Simulation summary

1. cubic perovskite TlMnCl3 (No. 221): AM05 bulk modulus 36 GPa
2. rhombohedral AsI3 (No. 148), on the r2SCAN+rVV10 structure: HISS calculated direct band gap 3.15 eV
3. forsterite (Mg2SiO4): revPBE+D3 lattice parameter along the a axis 10.173 Å, lattice parameter b 5.983 Å, cell length c 4.769 Å; vs measured: a = 10.198, b = 5.983, c = 4.753 Å (neutron powder diffraction, on the paper's own axes)
4. stannite-type Cu2ZnSnSe4: revPBE+D3 (remark: without LO-TO splitting) highest optical phonon frequency at Γ 235 1/cm; vs measured: Cu2ZnSnSe4 (I-4): highest zone-centre phonon = 236 cm⁻¹ (powder, Raman)
5. monoclinic Pb3Bi(PO4)3 (No. 9): B3LYP calculated VBM–CBM gap 5.3 eV
6. ErBiW2O9 (Pnma): BLYP (remark: 4f levels left out) calculated direct band gap 3.05 eV
7. rock-salt MnO (Fm-3m): revPBE+D3 (remark: D3 may have made this false; in its own antiferromagnetic order) total magnetic moment per atom 0.0 μB per atom
8. tetragonal Tl4CdI6 (No. 128): r2SCAN-L atomic volume 39 A^3/atom; vs measured: volume = 37.20 Å³/atom (293 K, diffraction)